Computed values

formula, symmetry, system, functional, remark, result, experiment
K4PtAu2, I-42d, -, HSE, -, computed smallest valence-to-conduction band separation at the same k-point 2.10 eV, -
Na4Tl3FeO8, #12, -, r2SCAN+U, -, D_calc 7.23 g/cm3; formation energy with respect to competing phases 32 meV/atom, -
EuLu2O4, Pnma, -, r²SCAN, -, heat of formation -3.6 eV atom⁻¹, -
trinickel phosphide (Ni3P), #82, -, r²SCAN, -, D_calc 8.08 g/cm3; formation energy with respect to competing phases -16 meV/atom; cohesive energy (E_coh) 4.77 eV atom⁻¹; total DOS at the Fermi energy 0.53 per eV per atom, density = 7.66 g/cm³ (X-ray)
RbMnAs, #129, -, r²SCAN, -, maximum on-site magnetic moment 4.12 μ_B; saturation magnetisation μ_0M_s 0.00 T, "ordered moment = 4.05 μB (for Mn, at 10.6 K, by neutron diffraction)"
Zr5Nb7N3, P4/mmm, -, r²SCAN, -, V/N 16 Å³ per atom, -
Ba2ZrSnO6, #225, -, HSEsol, -, computed smallest valence-to-conduction band separation at the same k-point 6.23 eV; computed electronic band gap E_g with SOC included 6.18 eV; D_calc 6.88 g/cm3; formation energy with respect to competing phases -11 meV/atom, "BaZr0.5Sn0.5O3 (alloy, Pm-3m): band gap = 4.2 eV (UV-vis diffuse reflectance at room temperature)"
CsLiPb2, #227, -, r²SCAN, -, heat of formation -0.4 eV atom⁻¹, -
ScPdSi, #62, -, r²SCAN, -, net magnetic moment μ 0.0 μB per atom, -
La2MgBeS5, #36, -, GGA-PBE, -, V/N 21 Å³ per atom, -
LiBeP, #129, -, diffusion Monte Carlo on cohesion (with LDA's fixed nodes), -, E_coh (DMC) 3.40 eV atom⁻¹, -
Cu2InGaTe4, I-4, (101) surface, r²SCAN, -, E_surf 0.4 J m⁻², -
AgMgF5, Imma, -, r²SCAN, -, computed electronic band gap 2.0 eV, -
SnNb3S6, P6322, -, r²SCAN, -, D_calc 4.60 g/cm3; formation energy with respect to competing phases -36 meV/atom; cohesive energy (E_coh) 5.21 eV atom⁻¹; total DOS at the Fermi energy 0.29 per eV per atom, "SnNb3S6 (hexagonal, Sn-intercalated NbS2): density = 4.707 g/cm³ (calculated from X-ray cell)"
LiErTe2, #141, -, HSE, 4f levels left out, computed electronic band gap 1.5 eV, -
Cs2TlInF6, Fm-3m, -, HSE, -, computed electronic band gap 5.5 eV, -
CsBi2F7, #15, -, r²SCAN, -, D_calc 6.49 g/cm3; formation energy with respect to competing phases 5 meV/atom; cohesive energy (E_coh) 3.85 eV atom⁻¹, -
LaCo5H4, #65, -, r²SCAN, -, heat of formation -0.1 eV atom⁻¹, -
V5O6, #2, -, r2SCAN+U, -, V/N 10 Å³ per atom, -
lithium aluminum disulfide (LiAlS2), #166, -, HSE, -, V/N 16 Å³ per atom, -
La3MnON4, #140, -, GGA-PBE, -, D_calc 6.86 g/cm3; cohesive energy (E_coh) 6.03 eV atom⁻¹; total DOS at the Fermi energy 0.11 per eV per atom, -
ZnRh2Se4, #227, -, HSE, -, computed electronic band gap 1.3 eV, -
α-Sr2VO4, I4/mmm, -, r2SCAN+U, -, V/N 13 Å³ per atom, volume = 13.22 Å³/atom (diffraction)
SrCd2P2, #164, -, r²SCAN, -, D_calc 5.18 g/cm3; cohesive energy (E_coh) 2.89 eV atom⁻¹, -